DFT results

Compound & Symmetry & Case & experiment & Functional & Remark & Result \\
\hline
La2RuBiO6 & Fm-3m & - & - & SevenNet-l3i5 (machine-learned potential) & without LO-TO splitting & top zone-centre optical mode 755 cm-1 \\
ordered Sn$_{0.5}$Ge$_{0.5}$O & Cmc2$_1$ & under 1.5 GPa & - & HSE06@PBE & - & calculated smallest valence-to-conduction band gap at the same k-point 2.813 eV \\
TaPb$_2$FeO$_6$ & Fm$\bar{3}$m & - & - & PET-OMat-S (machine-learned potential) & not the ground state; without LO-TO splitting & top zone-centre optical mode 810 cm-1 \\
ordered Sc$_{0.5}$In$_{0.5}$N & R$\bar{3}$m & -1.5% [0001] uniaxial strain & - & GW (G₀W₀@PBE) & - & calculated smallest valence-to-conduction band gap at the same k-point 3.048 eV \\
SnAgLi$_2$ & F$\bar{4}$3m & under 10 GPa & SnAgLi2 (F-43m) at ambient pressure: volume = 17.58 Å³/atom (diffraction) & PBEsol+D3(BJ) & - & cell volume per atom 14.3 Å3/atom \\
CdSnO$_2$ & - & free-standing 2D crystal & - & DFT-PBE & doubtful & conduction band minimum below the vacuum level 2.00 eV \\
In4PAsSb2 & R3m & -1% biaxial strain in the (0001) plane & - & r2SCAN+rVV10 & doubtful & electronic density of states near the Fermi level (within about 0.2 eV) 0.023 states/eV per atom \\
SnZrSr$_2$O$_6$ & P4/m & -1% (110) biaxial strain & - & rigid-ion Morse (force field) & - & cell volume per atom 13.6 Å3/atom \\